Q: What does r2SCAN+rVV10 give for CuAgSiTe3 (space group P21/m)?
A: The mass per unit volume is 6.78 g/cc, the E_hull (compound itself excluded from the hull) is 156 meV per atom, the E_coh per atom is 3.22 eV per atom and the D(EF) is 0.41 per eV per atom.

Q: What does r2SCAN give for a (100)-oriented surface of Al27Cu9As18TeSe17 (space group Pmm2)?
A: The surface energy γ is 0.8 J m-2.

Task: estimate the r2SCAN result for a (331)-oriented surface of AlCuLi2 (space group F-43m).
Answer: surface energy γ 1.0 J m-2

Q: What does r2SCAN+rVV10 give for a (11-22)-oriented surface of CdSrSbH (space group P3m1)?
A: The surface energy γ is 0.7 J m-2.

In the lab, Li3Cu2O4 (C2/m) shows a volume of 9.74 Å³/atom (diffraction).
Task: estimate the r2SCAN result for Li3Cu2O4 (space group C2/m).
Answer: volume per atom 10 Å³ per atom

Task: estimate the r2SCAN result for MgGa2Se4 (space group I-4).
Answer: mass per unit volume 4.44 g/cc, E_hull (compound itself excluded from the hull) -15 meV per atom and E_coh per atom 3.44 eV per atom

Q: What does r2SCAN+rVV10 give for AlCu2La2 (space group P4/mbm)?
A: The volume per atom is 23 Å³ per atom.

Task: estimate the DD-RSH-CAM, as a correction to r2SCAN+rVV10 result for the (001) surface of SbSe2 (space group C2/m).
Answer: IP (DD-RSH-CAM) 4.76 eV and E_vac − E_CBM (DD-RSH-CAM) 3.90 eV

Q: What does HSE06 give for Ga3Ba3SbSi2O14 (space group P321)?
A: The E_form is -2.6 eV per atom.

Q: What does HSE06 give for La2Pb2O7 (space group Fd-3m)?
A: The theoretical Eg^dir is 2.14 eV.

Q: What does r2SCAN give for Mo3CsO9 (space group C2/m)?
A: The K0 is 40 GPa.

Task: estimate the r2SCAN result for a (112)-oriented surface of Co3Fe13 (space group P4/mmm).
Answer: surface energy γ 2.8 J m-2

Q: What does r2SCAN+rVV10 give for InLa2Te (space group R-3m)?
A: The K0 is 51 GPa.

Task: estimate the HSE06 result for MgAgAs-type PtTiGe.
Answer: theoretical Eg^dir 2.55 eV and theoretical band gap with SOC 1.52 eV

Task: estimate the r2SCAN result for BeTa (space group Cmcm).
Answer: E_form -0.2 eV per atom

Task: estimate the r2SCAN+rVV10 result for MgK4F6 (space group R-3c).
Answer: K0 40 GPa